Calculations on Cu2ScGaO4 in P-6m2 (2 + 2 superlattice) with r2SCAN yield a calculated band gap of 1.22 eV. Calculations on MoWGe2Si2 in P4mm (m/n superlattice, m = 2, n = 2) with TPSS (remark: doubtful: the k-mesh, or the interpolation on it, may be too coarse) yield a density of states within about 0.4 eV of the Fermi level of 0.178 states/eV per atom. Calculations on TiPt2NiSi4 in Pm with PBE (remark: doubtful: the average over energy may be far from the value at the Fermi level itself, and can even change the other way) yield a density of states within about 0.4 eV of the Fermi level of 0.536 states/eV per atom. With PBEsol, we obtain for InGaAsP in Pmm2 a volume of 24.0 Å³ per atom. Calculations on CsRbCa2Y2Te6 in Amm2 (1 + 1 superlattice) with revTPSS (remark: doubtful: it includes the strain energy of another functional's geometry) yield a formation energy of -1.39 eV per atom. With PW91, we obtain for a nanosheet of Al2SeS (remark: doubtful) an ionization energy of 6.12 eV. Calculations on a nanosheet of tungsten ditelluride (bilayer, one layer rotated by 180°, Te at the hollow site) with PBEsol yield an electron affinity of 3.60 eV. With PBE, we obtain for layered hexagonal aluminum nitride an electron effective mass of 0.31 electron masses. With LDA, we obtain for a sheet of Bi2Se3 (two layers, parallel, Se over Se) an ionization energy of 5.72 eV. With PBEsol, we obtain for Zr2Ta2C2PN in P4/mmm (3 + 3 superlattice) a calculated band gap of 0.00 eV. Calculations on SnGeTeSe in Cm (m/n superlattice, m = 4, n = 4) with PET-MAD-S 1.6 (machine-learned potential) yield a volume of 28.3 Å³ per atom. Calculations on In3GaAs4 in R3m with PBE+D3(BJ) yield a calculated band gap of 0.00 eV. When In0.75Ga0.25As (alloy, F-43m) is measured, the band gap is 0.57 eV (12 K, band-to-band photoluminescence peak). With PBE+D3(BJ), we obtain for a nanosheet of InGaSe2 (bilayer, one layer rotated by 180°, Se at the hollow site) a lattice constant a of 3.902 Å, a mean distance to the nearest neighbour of 2.575 Å, a height between the outermost atoms of 13.21 Å and a spacing of the two layers' centres of 8.094 Å. Calculations on MnFe2Co in Pmmm with PBE yield a formation energy of 0.03 eV per atom. With SCAN, we obtain for AlInGa2N2As2 in Pmm2 (m/n superlattice, m = 1, n = 1) (remark: doubtful: it includes the strain energy of another functional's geometry) a formation energy of -0.24 eV per atom. With PBE+D3(BJ), we obtain for a sheet of MoSe2 (two layers, turned 180°, Se over Mo) a binding energy of the two layers of 0.534 J/m².